Computed values

DFT (PBEsol) predicts that Zn$_3$Mg$_4$O$_7$ (R$\bar{3}$m) (-3% (0001) biaxial strain) has a conduction-band effective mass of 0.34 m0. rev-vdW-DF2 predicts that CaLaY2Te4 (P2/m) (+0.8% uniaxial strain along [001]) has a V/N of 31.1 A^3/atom. DFT (PBEsol) predicts that InFeRuV (F$\bar{4}$3m) (lattice fixed to that of TaRuFeIn) has an electronic DOS in a window of about ±0.2 eV centered on the Fermi energy of 0.328 states/eV per atom, a Fermi velocity averaged over the Fermi surface of 2.069 10⁵ m/s, an arithmetic mean of the Voigt and Reuss shear moduli of 56.72 GPa, an E$_{Hill}$ of 151.7 GPa, a C$_{11}$ of 250.8 GPa and a C$_{12}$ of 107.8 GPa. hybrid DFT (HSE06) gives Pd4Sn2BiSb (F222) (remark: doubtful: it includes the strain energy of another functional's geometry) a formation enthalpy of -0.33 eV/atom. DFT-LDA predicts that HgCd4S3Se2 (Imm2) (remark: doubtful: it includes the strain energy of another functional's geometry) has a formation enthalpy of -0.54 eV/atom. WC+SOC gives half-Heusler LiInSn (F-43m) an electronic DOS in a window of about ±0.2 eV centered on the Fermi energy of 0.070 states/eV per atom. BEEF-vdW gives WNb$_3$Si$_2$C$_6$ (P3m1) a V/N of 12.8 A^3/atom. In the lab, GeS (Pnma) shows a volume of 20.48 Å³/atom (diffraction). r2SCAN+rVV10 predicts that cubic GeS (Fm$\bar{3}$m) has a V/N of 19.3 A^3/atom. GLLB-SC predicts that Mg2Pb2SSe3 (P3m1) has a conduction-band effective mass of 0.71 m0. rMS-RPBEl gives GaAlSc$_3$N$_5$ (Imm2) a formation enthalpy of -1.19 eV/atom. hybrid DFT (HSE06) gives Sc$_4$ZnAs$_4$S (R3m) a calculated smallest direct gap of 2.069 eV. r2SCAN-L gives SnCu$_6$Rb$_2$Ge (R3m) (remark: doubtful: it includes the strain energy of another functional's geometry) a formation enthalpy of 0.15 eV/atom. DFT (r2SCAN) predicts that AgInSiSe4 (I-4) has a calculated smallest direct gap of 1.764 eV. rVV10 predicts that C$_4$H$_{10}$Cl$_2$N$_{10}$Zn (C2/c) (+2.4% (001) biaxial strain) has an elastic strain energy of 0.970 meV/atom and an average in-plane stress (tensile positive) of 0.561 GPa. PET-MAD-S 1.6 (machine-learned potential) predicts that Sn4Te5S (C2/m) (remark: doubtful: it relaxed to a cell whose proportions differ from the given one's by over 8%) has a formation enthalpy of -0.20 eV/atom. r2SCAN-L gives NiLiI$_4$ (P2/m) a net spin moment of 0.19 Bohr magnetons per atom.